1. FeV2InN (iron vanadium indium nitride) [#123]: DFT (PBEsol) lowest optical phonon at the zone centre (negative if imaginary) 155.3 cm⁻¹
2. SrCrO2 (strontium chromium oxide) [#123], +2% isotropic strain within the (100) plane: PBE0 largest spin moment on one atom 3.444 μB
3. AgIn4AlSe8 [P-42m]: MACE-MPA-0+D3(BJ) (machine-learned potential) shear modulus (Hill average) 14.77 GPa, Young's modulus (Hill average) 38.75 GPa, elastic constant C11 47.06 GPa, elastic constant C12 29.00 GPa, elastic constant C13 28.04 GPa, elastic constant C33 44.62 GPa
4. ScAlSi2 [P-3m1]: DFT (PBEsol) formation energy -0.4 eV/atom
5. LaAlF6 (lanthanum aluminum fluoride) [#225], ε = +2% along [110], all other strain components zero: r2SCAN meta-GGA calculated band gap 7.0 eV
6. NbWCN [P3m1]: r2SCAN meta-GGA volume 11 Å³/atom
7. MgSc2Ni [P4/mmm]: r2SCAN meta-GGA bulk modulus 66 GPa
8. PdAu8 [I4/mmm]: MACE-MPA-0 (machine-learned potential) volume 18 Å³/atom
9. Pt-Ag compound Pt5Ag [#123]: HSE06 hybrid DFT volume 15 Å³/atom
10. MgPt4PdSb (magnesium platinum palladium antimonide) [#123], -1.5% isotropic strain within the (001) plane: DFT (PBEsol) volume 16 Å³/atom
11. KNaMnH6 [P4/nmm]: rMGGAC magnetic moment 0.3 μB/atom
12. indium monosulfide (InS) [#58], ε = +1.5% along [001], all other strain components zero: HSE06 hybrid DFT (remark: doubtful: a control may not isolate what it is meant to, or may not be quite as described) calculated band gap 2.6 eV [experimental value: unstrained InS (Pnnm): band gap 1.9 eV (single crystal, 300 K, optical measurements)]
13. Sr2PbH8 [C2/m]: evGW0@r²SCAN calculated smallest direct gap 3.302 eV
14. In2Cu2Au2TiHf [#82]: r2SCAN meta-GGA formation energy -0.2 eV/atom
15. BaCr2O5 (barium chromium oxide) [#59]: DFT (PBEsol) formation energy -2.2 eV/atom
16. alpha′-FeCo: mBEEF (remark: doubtful: it includes the strain energy of another functional's geometry) formation energy -0.3 eV/atom
17. Mn4CuGaC2 (manganese copper gallium carbide) [#187]: MACE-MPA-0 (machine-learned potential) volume 11 Å³/atom
18. Fe-Ga-Al compound FeGaAl [#107], at p = 8 GPa: DFT (PBEsol) volume 12 Å³/atom
19. Nb5Mo3 [P4/mmm]: DFT (PBEsol) (remark: doubtful: it relaxed to a cell whose proportions differ from the given one's by over 8%) density of states within about 0.4 eV of the Fermi level 0.826 states/eV per atom, highest zone-centre vibration of the computed cell 253.7 cm⁻¹
20. PbSb2O6-type nickel antimonate: PET-OMat-S (machine-learned potential) bulk modulus 125 GPa
21. lead tellurite (PbTeO3) [#14]: DD-r²SCANH calculated smallest direct gap 4.566 eV
22. Pb2CrWO6 [Fm-3m], +1.6% uniaxial strain along [110]: CHGNet 0.3.0 (machine-learned potential) volume 13 Å³/atom
23. MnPd5Si (manganese palladium silicide) [#123]: DFT-LDA magnetic moment 0.6 μB/atom
24. tungsten diphosphide (WP2) [#36]: HSEsol density of states within about 0.2 eV of the Fermi level 0.122 states/eV per atom